Simulation summary

PET-MAD-S 1.6 (machine-learned potential) run on WMoCaSrO8 (I-4), +2% biaxial strain in the (001) plane finished: volume = 14.1 Å³ per atom
PBE0@PBE run on GaAl2In3Se6, two-dimensional crystal finished: calculated smallest direct gap = 3.337 eV
GLLB-SC run on Li3PS4 (I-42m), +1.5% biaxial strain in the (110) plane, other dimensions held finished: mean electron effective mass = 1.36 electron masses
MACE-MPA-0 (machine-learned potential) run on KSrNbTaO6 (F-43m) finished: volume = 13.4 Å³ per atom
DFT-LDA run on Sn5S3Te2 (I4/mmm) finished: volume = 26.1 Å³ per atom
DFT (PBE) run on Al2AsSb (R3m), +1% biaxial strain in the (11-20) plane finished: energy relative to the unstrained cell = 1.876 meV/atom, mean in-plane stress, positive in tension = 1.183 GPa
r2SCAN meta-GGA run on rock-salt CaTe (Fm-3m) finished: calculated band gap = 1.96 eV [expt.: optical gap = 4.1 eV]
DFT (PBE) run on LaIn3 (Pm-3m) finished: density = 7.277 g/cm³, mean distance to the nearest neighbour = 3.391 Å, lattice constant a = 4.796 Å, mean distance from the In site to its 12 nearest neighbours = 3.391 Å [expt.: a = 4.739 Å]
DFT (PBEsol) run on SnSi2O6 (C222), +1% uniaxial strain along [010] finished: energy relative to the unstrained cell = 0.215 meV/atom, uniaxial stress, positive in tension = 0.481 GPa
HSE06@PBE run on SbF3 (Fm-3m) finished: calculated smallest direct gap = 5.261 eV
DFT (PBEsol) run on CuCaP (P63/mmc), -1.5% biaxial strain in the (0001) plane finished: volume = 17.6 Å³ per atom
rev-vdW-DF2 run on TiPbCSn (P3m1) finished: density of states within about 0.2 eV of the Fermi level = 0.807 states/eV per atom, spin polarisation near the Fermi level = -6.89 %, largest spin moment on one atom = 0.905 μB
SevenNet-0 (machine-learned potential) run on WRb2Cl3I3 (R3m) finished: volume = 38.8 Å³ per atom
rigid-ion Morse (force field) run on TiZrO4 (Pmma), -1.5% biaxial strain in the (001) plane finished: volume = 12.8 Å³ per atom
PET-OMAD-S (machine-learned potential) run on beta-brass (ZnCu) (Pm-3m) finished: volume = 12.3 Å³ per atom [expt.: volume = 12.77 Å³/atom (diffraction)]
DFT (PBEsol) run on ZnMgO2 (R-3m), -3% uniaxial strain along [0001] finished: volume = 9.4 Å³ per atom
DFT (PBE) run on FeBiO3 (R3m) finished: density of states within about 0.2 eV of the Fermi level = 0.577 states/eV per atom, spin polarisation near the Fermi level = -59.38 %, largest spin moment on one atom = 2.704 μB [expt.: FeBiO3 (rhombohedrally distorted perovskite, R3c): ordered moment = 4.11 μB (single crystal, for Fe)]
r2SCAN meta-GGA run on hexagonal Li3Sb, at 1.5 GPa finished: volume = 19.0 Å³ per atom [expt.: Li3Sb (P63/mmc) at ambient pressure: volume = 19.88 Å³/atom (diffraction)]
DFT (PBEsol) run on Sr2TiSnO6 (P4/mmm) finished: volume = 12.6 Å³ per atom
DFT (PBEsol) run on Zn2MgSe3 (P3m1) finished: volume = 23.6 Å³ per atom
r2SCAN meta-GGA run on RuBiO3 (R3c) finished: density = 9.796 g/cm³, mean distance to the nearest neighbour = 2.114 Å, lattice constant a = 5.748 Å, lattice constant c = 12.73 Å, mean distance from the Ru site to its 6 nearest neighbours = 2.059 Å
LAK run on AlIn6P5As2 (R3m), +3% biaxial strain in the (0001) plane finished: hole mass (harmonic mean over directions) = 0.231 m_e
DFT (PBEsol) run on TiScLa2O6 (Pm) finished: mean distance from the Ti site to its 5 nearest neighbours = 1.969 Å
DFT-LDA run on GeSc2Te4 (I-4m2), at 4 GPa finished: lattice constant a = 5.661 Å, lattice constant c = 11.19 Å, density = 6.230 g/cm³, mean distance to the nearest neighbour = 2.807 Å, mean distance from the Sc site to its 6 nearest neighbours = 2.829 Å